Calculated properties

## Ti in Fm-3m, +0.8% isotropic strain within the (111) plane
r²SCAN results
atomic volume: 17.5 A^3/atom
observed: unstrained Ti (P63/mmc): volume 17.66 Å³/atom (diffraction)

## cubic CsK2Sb
MS2 results
atomic volume: 40.2 A^3/atom

## cubic BaF2
PET-OMAD-S (machine-learned potential) results
atomic volume: 19.5 A^3/atom
observed: volume 19.86 Å³/atom (diffraction)

## β-AgI in P63mc, under an applied pressure of 4 GPa
r²SCAN results
atomic volume: 31.9 A^3/atom
observed: AgI (P63mc) at ambient pressure: volume 34.03 Å³/atom (diffraction)

## B2 MgAg in Pm-3m, at 5 GPa
PBEsol results
atomic volume: 16.7 A^3/atom
observed: MgAg (Pm-3m) at ambient pressure: volume 18.00 Å³/atom (diffraction)

## BAl2As3 in I-4m2
LAK results
atomic volume: 20.3 A^3/atom

## ε-HfH2 in I4/mmm
SevenNet-l3i5 (machine-learned potential) results
atomic volume: 8.7 A^3/atom
observed: volume 8.79 Å³/atom (diffraction)

## Pd in Fm-3m, +1.2% uniaxial strain along [001]
MEAM (force field) results
atomic volume: 14.7 A^3/atom
observed: unstrained Pd (Fm-3m): volume 14.71 Å³/atom (diffraction)

## K2Li2TeS in Imma
PBEsol results
atomic volume: 25.4 A^3/atom

## Ag2InSn in P4/mmm
PBE results
atomic volume: 21.8 A^3/atom

## hexagonal VB2
PBE results
atomic volume: 7.8 A^3/atom
observed: volume 7.82 Å³/atom (diffraction)

## fcc Cu, under an applied pressure of 16 GPa
r²SCAN results
atomic volume: 10.5 A^3/atom
observed: Cu (Fm-3m) at ambient pressure: volume 11.49 Å³/atom (180 K, diffraction)

## TiMoN in P3m1
PET-OMat-S (machine-learned potential) results
atomic volume: 12.3 A^3/atom

## galena (PbS) in Fm-3m
LDA results
atomic volume: 24.9 A^3/atom
observed: volume 25.86 Å³/atom (120 K, diffraction)

## ilmenite MgSnO3
PBE results
atomic volume: 11.7 A^3/atom

## CuAl in Pm-3m
PBEsol results
atomic volume: 12.9 A^3/atom
observed: CuAl (C2/m): volume 14.03 Å³/atom (diffraction)

## fluorite-type CoSi2 in Fm-3m, +2% [110] uniaxial strain
PBEsol results
atomic volume: 12.6 A^3/atom
observed: unstrained CoSi2 (Fm-3m): volume 12.87 Å³/atom (diffraction)

## RhPtCuAl3 in P4mm
PBE results
atomic volume: 13.9 A^3/atom

## MAX-phase Ti2CGe, under an applied pressure of 3 GPa
LDA results
atomic volume: 12.5 A^3/atom

## TaMo in Cmmm
EAM (force field) results
atomic volume: 16.6 A^3/atom

## ordered Ga0.5Al0.5Sb in C222
r²SCAN results
atomic volume: 23.5 A^3/atom

## zinc-blende CuCl
PBEsol results
atomic volume: 18.6 A^3/atom
observed: volume 19.90 Å³/atom (diffraction)

## ordered Sc0.75Ga0.25N in Cm
PBEsol results
atomic volume: 12.7 A^3/atom

## AlBAs2 in P-4m2, +1% isotropic strain within the (001) plane
PET-OMAD-S (machine-learned potential) results
atomic volume: 18.3 A^3/atom

## B2 LuIr in Pm-3m
LAK results
atomic volume: 19.3 A^3/atom
observed: volume 18.46 Å³/atom (diffraction)

## ScPb3S4 in Pm-3m
PBEsol results
atomic volume: 23.8 A^3/atom

## YGa2 in P6/mmm
r²SCAN results
atomic volume: 20.8 A^3/atom
observed: volume 21.05 Å³/atom (diffraction)

## SiOs in Pm-3m
r²SCAN results
atomic volume: 12.7 A^3/atom
observed: SiOs (P213): volume 13.22 Å³/atom (diffraction)

## D022 NbAl3 in I4/mmm
PET-OMAD-S (machine-learned potential) results
atomic volume: 15.7 A^3/atom

## beta-Sn, +0.8% isotropic strain within the (001) plane
WC results
atomic volume: 27.8 A^3/atom
observed: unstrained Sn (I41/amd): volume 27.05 Å³/atom (diffraction)

## ZnTe in F-43m, under an applied pressure of 2 GPa
PBEsol results
atomic volume: 26.9 A^3/atom
observed: ZnTe (F-43m) at ambient pressure: volume 28.22 Å³/atom (diffraction)

## half-Heusler TiPdSn
PBEsol results
atomic volume: 19.2 A^3/atom